Computed values

Na3Ag2F5 (space group Immm), (010) surface, 4.9 Å film by GGA-PBE → theoretical smallest direct gap 1.729 eV
wurtzite MgTe (space group P6_3mc), (10-10) surface, 11.9 Å film by PBE+D3(BJ) → electron affinity 3.18 eV
SnPb (space group R-3m), (11-20) surface, 5.1 Å film by GGA-PBEsol → surface energy 0.44 J/m²
ordered Zr0.5Ti0.5Si2 (space group Pmmn) by DFT-LDA → volume 14.8 Å³ per atom
Sc2InN3 (space group P-3m1), (10-10) surface, 8.4 Å film by GGA-PBE → mean distance to the nearest neighbour 2.095 Å, distance between the film's outermost nuclei 7.306 Å, shortest distance between two atoms 2.000 Å
CoMn (space group P-6m2), (11-20) surface, 6.1 Å film by r²SCAN (remark: doubtful) → surface energy 3.71 J/m²
La2AsN (space group P4/mmm) by RPBE → volume 25.4 Å³ per atom
SnHfO4 (space group Cmmm), (100) surface, 16.9 Å film by MS2 (remark: doubtful: it includes the strain energy of another functional's geometry) → surface energy 1.16 J/m²
V3Si (space group P4_2/mmc), substitutional Ta on the vanadium site (next to 4 Si and 10 V), under +1.5% of biaxial strain in the (001) plane, 4.17% Ta by GGA-PBEsol (remark: doubtful: the average over energy may be far from the value at the Fermi level itself, and can even change the other way) → density of states within about 0.4 eV of the Fermi level 1.119 states/eV per atom
ZrCaO3 (space group P3m1) by GGA-PBE → volume 12.9 Å³ per atom [experimental value: ZrCaO3 (Pm-3m): volume = 12.99 Å³/atom (diffraction)]
InAgS2 (space group P3m1), (11-20) surface, 4.1 Å film by DFT-LDA (remark: doubtful: it includes the strain energy of another functional's geometry) → surface energy 0.34 J/m²
alpha-GeTe by GGA-PBEsol → volume 26.2 Å³ per atom [experimental value: GeTe (Fm-3m): volume = 27.27 Å³/atom (diffraction)]